First-principles data

HSE06 predicts that NiTlSe [C2/m] (remark: doubtful: it relaxed to a cell whose proportions differ from the given one's by over 8%) has an atomic volume of 23.5 A^3/atom.
MS1 predicts that Cd2Al2SiGeO8F2 [C2] has a calculated band gap of 3.06 eV.
SCAN gives β-Mo2N a DOS near EF (about ±0.2 eV) of 0.658 states/eV per atom.
r2SCAN+D3(BJ) predicts that C20H20S2 [P-1] (at p = 2 GPa) has an atomic volume of 8.3 A^3/atom. Experimentally, C20H20S2 (P-1) at ambient pressure has a volume of 10.03 Å³/atom (300 K, diffraction).
r2SCAN predicts that Ga2Al2PAs3 [P3m1] (uniaxial strain ε = +2% along [0001]) has an atomic volume of 22.5 A^3/atom.
r2SCAN predicts that IrAsTe [Pca21] has an atomic volume of 19.9 A^3/atom.
HSE06 predicts that Ag4Au5Zn [P2/m] (+1% [100] uniaxial strain, lateral dimensions fixed) has a calculated band gap of 0.00 eV.
GW (G₀W₀@PBE) predicts that C22H8S6 [P-1] (at 1 GPa) has a calculated band gap of 1.92 eV.
MACE-MPA-0 (machine-learned potential) gives GdFeGe2 [Cmcm] (remark: without LO-TO splitting) a highest phonon wavenumber at q = 0 (without LO–TO splitting) of 278 cm⁻¹.
PET-MAD-S 1.6 (machine-learned potential) gives MgSn2PbTe4 [P2/m] a lowest zone-center optical phonon frequency (negative if imaginary) of 28.04 cm⁻¹.
SevenNet-l3i5 (machine-learned potential) predicts that HgGaSbSe [R3m] has a B0 of 34 GPa.
r2SCAN predicts that MnPd2Pt9 [P4/mmm] (in the MnCo2Pt9 lattice) has a DOS near EF (about ±0.4 eV) of 1.113 states/eV per atom, a spin polarization near the Fermi level of 9.49 %, a shear modulus (VRH average) of 82.94 GPa, a modulus of elasticity (Hill average) of 226.7 GPa, a second-order elastic constant C11 of 354.3 GPa and a second-order elastic constant C12 of 254.3 GPa.
PET-MAD-S 1.6 (machine-learned potential) predicts that CsCuSe [P63/mmc] has a formation energy from the elements of -0.79 eV atom⁻¹.
SevenNet-l3i5 (machine-learned potential) gives Cd4N3 [I4/mmm] a B0 of 75 GPa.
vdW-DF2 gives CaCuO2 [Cmmm] a DOS near EF (about ±0.2 eV) of 0.277 states/eV per atom.
r2SCAN predicts that In4NAs3 [Pmm2] (biaxial ε∥ = -0.75%, (001) plane) has a maximum distance from In to its first-shell neighbors of 2.605 Å and a strain perpendicular to the (001) plane of 0.900 %.
r2SCAN predicts that Co4SiGe [Pmc21] has a magnetic moment of 0.52 Bohr magnetons per atom.
HSE06 predicts that Cs2NiF4 [I4/mmm] has a magnetic moment of 0.00 Bohr magnetons per atom.
PBEsol gives CaBiSe2Br [C2/m] a formation energy from the elements of -1.21 eV atom⁻¹.
MACE-MPA-0 (machine-learned potential) gives AgAuIn3 [P2/m] a formation energy from the elements of -0.09 eV atom⁻¹.
PBEsol+DMFT gives Fe2Rh5Pt [I4/mmm] a max. long-lived d moment (PM state) of 2.540 Bohr magnetons and an instantaneous d-shell moment (maximum over sites) of 2.822 Bohr magnetons.
r2SCAN gives Sc3Ti3FeBiSb [P-6] an atomic volume of 20.6 A^3/atom.
r2SCAN gives WMo5N3 [P3m1] (biaxial ε∥ = +2%, (0001) plane) a DOS near EF (about ±0.2 eV) of 0.582 states/eV per atom, a strain-induced change in total energy of 16.42 meV atom⁻¹ and a mean biaxial stress (tension positive) of 10.38 GPa.
HISS gives Au2CuGe4 [R-3m] a calculated band gap of 0.00 eV.
r2SCAN gives Zr2Ta3Cr [R-3m] (in the Zr2V3Cr lattice) a calculated band gap of 0.00 eV.
PBEsol+DMFT gives CrCo3S4 [P-43m] (biaxial ε∥ = -1%, (001) plane) a max. long-lived d moment (PM state) of 0.423 Bohr magnetons, an instantaneous d-shell moment (maximum over sites) of 1.923 Bohr magnetons and a quasiparticle mass renormalisation of 1.572.
PBEsol gives Ag2LiSbTe4 [I-42m] an atomic volume of 32.1 A^3/atom.
TPSS gives Cs3KAg2As2 [Pm] a me* of 0.35 m₀.
DD-PBE0 gives Si3CSe8 [C2] a calculated band gap of 2.70 eV.
r2SCAN predicts that Sc2AgZn [Pmma] has a DOS near EF (about ±0.2 eV) of 0.693 states/eV per atom.
PET-MAD-S 1.6 (machine-learned potential) gives Y3GaSe2 [Immm] a lowest zone-center optical phonon frequency (negative if imaginary) of 92.18 cm⁻¹.
HSE06 predicts that BaCaSb [P4/nmm] has an atomic volume of 37.3 A^3/atom.